Computed values

Q: What does HSE06@PBE give for cubic BaF2 (biaxial ε_∥ = -1%, (110) plane)?
A: The calculated smallest valence-to-conduction band gap at the same k-point is 8.764 eV.
As measured, unstrained BaF2 (Fm-3m) has a smallest direct gap of 11.0 eV (far-UV reflectance).